First-principles data

## ZnNi3S4 (Pca21)
r2SCAN+rVV10 results
maximum on-site magnetic moment: 0.78 μB
net magnetization: 0.00 T
absolute value of the spin polarization at EF: 0.00 %
min(E_non-FM) − EFM: -27 meV per magnetic atom

## Ba2CrRuO6 (P6_3mc)
r2SCAN results
heat of formation: -2.35 eV/atom

## Cu3PdSbSe5 (P2_1)
the learned potential PET-MAD, at its own relaxed structure and not DFT's results
mean atomic volume of the MLFF-optimized structure: 21.93 Å³ per atom
MLFF-predicted E_form after MLFF relaxation: -0.268 eV/atom
ML-potential decomposition energy (negative if stable, all structures relaxed with the same potential): 8 meV atom⁻¹

## Cu2GeSb2S6 (I-42m)
optB86b-vdW results
Debye velocity vD: 2.02 km s⁻¹
maximum speed of sound in any direction: 3.82 km s⁻¹
min. single-crystal sound speed (all directions): 1.07 km s⁻¹
polycrystalline acoustic impedance: 13.5 MRayl
amorphous limit of the lattice thermal conductivity at 300 K from the Cahill model: 0.46 W/m-K

## NaCaFeO2F2 (P4/nmm)
r2SCAN+U results
heat of formation: -2.74 eV/atom

## Mn3Co8Si5 (Pm-3m)
r2SCAN results
rigidity modulus: 128 GPa
E: 326 GPa

## In (R-3m)
r2SCAN results
cell volume per atom: 26.5 Å³ per atom
observed: In (I4/mmm): volume 25.49 Å³/atom (diffraction)

## Au2GeP2 (I4_1md)
r2SCAN results
bulk modulus: 93 GPa

## NaCaAuHgAs2 (P2_1/m), start: HSE06
G0W0@HSE06 with spin-orbit coupling results
G0W0 class margin: 0.26 eV

## LiMg2Fe3Te6 (P-31m)
r2SCAN results
heat of formation: -0.41 eV/atom

## La8Rh13C6 (P1), spin polarization neglected
r2SCAN results
heat of formation: -0.43 eV/atom

## LaIrO3 (Pnma)
HSE06 results
cell volume per atom: 12.6 Å³ per atom